First-principles data

Ba2HfOS3 (C2/m)
functional: r²SCAN
heat of formation: -2.6 eV per atom

niobium dioxide (NbO₂) (P2₁/c), spin polarization neglected
functional: r²SCAN
atomic volume: 12 A^3/atom
experimental value: NbO2 (I41/a): volume 11.68 Å³/atom (diffraction)

antimony(III) sulfide (Sb₂S₃) (P2₁/m), spin polarization neglected
functional: r²SCAN+rVV10
crystal density: 4.51 g/cm^3
E_coh per atom: 3.26 eV per atom
experimental value: Sb2S3 (Pnma): density 4.64 g/cm³ (288 to 298 K), cohesive energy 3.12 eV per atom (heats of formation)

Bi2O3 (P31c)
functional: PBEsol
net spin moment: 0.0 μ_B/atom

platinum titanium germanide (Pt₂TiGe) (Pmm2)
functional: r²SCAN
heat of formation: -0.8 eV per atom

DyNiPtO4 (P-1)
functional: r²SCAN+U
remark: 4f moments left out
net spin moment: 0.0 μ_B/atom

Fe₂CoNi₂Pt intermetallic (P4/mmm)
functional: r²SCAN
shear modulus: 94 GPa
E: 244 GPa

Li₄Ni₃Sn₃Nb₂O₁₆ (Cm)
functional: r²SCAN+U
atomic volume: 11 A^3/atom

yttrium rhodium osmium sulfide (YRhOsS₅) (C2/m)
functional: r²SCAN+rVV10
net spin moment: 0.0 μ_B/atom

manganese cobalt boride (MnCoB) (Fmmm), double counting: fixed, bands: pbesol, kelvin: 600
functional: PBEsol+DMFT at 600 K with a fixed double counting
spectral weight on magnetic ions normalised to the total at the poorer edge of the DMFT energy gap, assigned 0 if there is no gap or a broad band sets it: 0.00 %

orthorhombic perovskite yttrium cobaltite
functional: HSE06
calculated energy band gap: 3.2 eV

Cu3Ru2Ta2O12 (Pn-3)
functional: r²SCAN+U
shear modulus: 103 GPa
E: 269 GPa

SrScRhS4 (Pnma)
functional: r²SCAN
atomic volume: 20 A^3/atom

Cu₂ScO₂F (Pnna), spin polarization neglected
functional: r²SCAN
heat of formation: -2.2 eV per atom

rhodium oxide (Rh₄O₃) (I4₁/amd)
functional: r²SCAN
remark: the magnetic order is undecided
highest magnetic moment on any atom: 0.10 μB
net magnetization: 0.05 T
Fermi-level spin polarization magnitude: 10 %
magnetic energy difference ΔE = E_other − EFM (lowest-energy other order): 0.0 meV per magnetic atom

Nb₈Mn₁₂Be₃Zn intermetallic (P2/m)
functional: PBEsol
shear modulus: 101 GPa
E: 267 GPa

NaCaAlIrO₆ (P4/n), transition: Néel
functional: HSE06 fit to orders
mean-field Néel temperature T_N from HSE06 energy mapping: 223 K
θCW (HSE06, fit to magnetic configurations): -410 K
magnon bandwidth from HSE06 energy mapping: 50 meV
magnon velocity from HSE06 energy mapping: 28.9 km s⁻¹

tantalum niobium oxide (TaNb₂O₈) (C2/m)
functional: r²SCAN
crystal density: 5.58 g/cm^3
decomposition energy (negative if stable): 46 meV atom⁻¹
E_coh per atom: 6.74 eV per atom

scandium carbide (Sc₅C₂) (P-3m1)
functional: r²SCAN
crystal density: 3.14 g/cm^3
decomposition energy (negative if stable): 2 meV atom⁻¹
E_coh per atom: 5.55 eV per atom
N(EF): 0.58 per eV per atom

radium bismuth oxide (Ra₄Bi₂O₉) (P-1), (02-1) facet
functional: r²SCAN
surface energy γ: 0.5 J/m²

Ag₂ZnGeTe₄ (I-42m)
functional: r²SCAN+rVV10
net spin moment: 0.0 μ_B/atom

gallium ferrite (FeGaO₃) (P6₃/mmc)
functional: r²SCAN+U
highest magnetic moment on any atom: 3.70 μB
net magnetization: 0.00 T
magnetic energy difference ΔE = E_other − EFM (lowest-energy other order): -288.8 meV per magnetic atom
experimental value: FeGaO3 (Pna21): ordered moment 4.5 μB (for Fe, Fe2 site); FeGaO3 (orthorhombic Pc2_1n, Pna21): saturation moment per atom 0.09 μB (ceramic, 5 K, vibrating sample magnetometry)

lithium mercury tin selenide (Li₂HgSnSe₄) (Pmn2₁)
functional: HSE06
calculated smallest valence-to-conduction band separation at the same k-point: 1.90 eV
experimental value: band gap 1.93 eV (single crystal)

W4Fe4Si3As (P-43m)
functional: r²SCAN
relative excess of the density of states just below the Fermi level over that just above: -69 %
min(DOS just below EF, DOS just above EF): 0.16 per eV per atom